Computed values

GGA-PBE run on AlTiO3 [No. 148] finished: average volume per atom = 9.8 A^3/atom
r2SCAN meta-GGA run on Os8Sc3Lu [No. 156] finished: average volume per atom = 16.7 A^3/atom
PBE+D3(BJ) run on Au2SO4 [No. 70] finished: average volume per atom = 16.7 A^3/atom
DFT-LDA run on tetragonal TaNaO3 [No. 127] finished: average volume per atom = 11.6 A^3/atom; vs lab value: TaNaO3 (Pnma): volume = 12.54 Å³/atom (diffraction)
MACE-MPA-0 (machine-learned potential) run on Be5MgB4O12 [No. 10] finished: average volume per atom = 7.6 A^3/atom
GGA-PBEsol run on SrCd2Sb2 [P-3m1] finished: average volume per atom = 29.7 A^3/atom; vs lab value: volume = 30.04 Å³/atom (diffraction)
PET-OMAD-S (machine-learned potential) run on ordered Sn0.25Si0.25Ge0.5 [No. 115] finished: average volume per atom = 24.6 A^3/atom
rev-vdW-DF2 run on ordered SnSe0.25S0.75 [No. 6] finished: average volume per atom = 25.3 A^3/atom
MACE-MPA-0 (machine-learned potential) run on InBP2 [No. 160] finished: average volume per atom = 18.3 A^3/atom
GGA-PBE run on Ga2Pt3Pd3 [No. 69] finished: average volume per atom = 15.2 A^3/atom
DFT-LDA run on SiC [No. 45] finished: average volume per atom = 9.7 A^3/atom; vs lab value: SiC (R3m): volume = 10.33 Å³/atom (diffraction)
GGA-PBEsol run on Sn2Zn2Ba [No. 129] finished: average volume per atom = 24.7 A^3/atom; vs lab value: volume = 24.92 Å³/atom (diffraction)
MACE-MPA-0 (machine-learned potential) run on Ti4CaSrBa2O12 [No. 139] finished: average volume per atom = 12.6 A^3/atom
PBE+D2 run on AlN [F-43m] finished: average volume per atom = 10.5 A^3/atom; vs lab value: AlN (P63mc): volume = 10.43 Å³/atom (diffraction)
GGA-PBEsol run on AlB2-type CrB2 [No. 191] finished: average volume per atom = 7.4 A^3/atom; vs lab value: volume = 7.82 Å³/atom (diffraction)
Stillinger-Weber (force field) run on ZnCdSSe [No. 156] finished: average volume per atom = 23.8 A^3/atom
SevenNet-0 (machine-learned potential) run on CsK3P2O6F2 [Pmn21] finished: average volume per atom = 18.7 A^3/atom
GGA-PBE run on TaRbO3 [No. 99] finished: average volume per atom = 17.1 A^3/atom; vs lab value: TaRbO3 (C2/m): volume = 16.53 Å³/atom (diffraction)
GGA-PBEsol run on GaZn3BN4 [No. 9] finished: average volume per atom = 12.3 A^3/atom
GGA-PBE run on CuPd2Li [No. 225] finished: average volume per atom = 13.5 A^3/atom
rigid-ion Morse (force field) run on SnGeSi2O8 [No. 1] finished: average volume per atom = 16.7 A^3/atom
GGA-PBEsol run on VTl3S4 [No. 217] finished: average volume per atom = 25.6 A^3/atom; vs lab value: volume = 26.41 Å³/atom (diffraction)
GGA-PBEsol run on In2NAs [No. 26] finished: average volume per atom = 21.0 A^3/atom
PET-MAD-S 1.6 (machine-learned potential) run on CuAu-I Al0.5In0.5As finished: average volume per atom = 25.5 A^3/atom
GGA-PBEsol run on Cd2Pt [No. 225] finished: average volume per atom = 21.2 A^3/atom
GGA-PBEsol run on fluorite-type SrCl2 finished: average volume per atom = 27.4 A^3/atom; vs lab value: volume = 28.30 Å³/atom (diffraction)
GFN1-xTB (tight binding) run on ordered Si0.5Ge0.125Sn0.375 [No. 25] finished: average volume per atom = 25.7 A^3/atom
PET-OMat-S (machine-learned potential) run on MoVNb2O6 [No. 146] (remark: doubtful: it relaxed to a cell whose proportions differ from the given one's by over 8%) finished: average volume per atom = 11.9 A^3/atom
AM05 run on VSbO5 [No. 6] finished: average volume per atom = 12.7 A^3/atom
GGA-PBEsol run on CoFe [R-3m] finished: average volume per atom = 10.9 A^3/atom; vs lab value: CoFe (Pm-3m): volume = 11.66 Å³/atom (diffraction)
r2SCAN+D3(BJ) run on HfSnSe2Te2 [Pm] finished: average volume per atom = 29.5 A^3/atom
GGA-PBEsol run on SnMg4GeO4Se4 [No. 8] finished: average volume per atom = 20.6 A^3/atom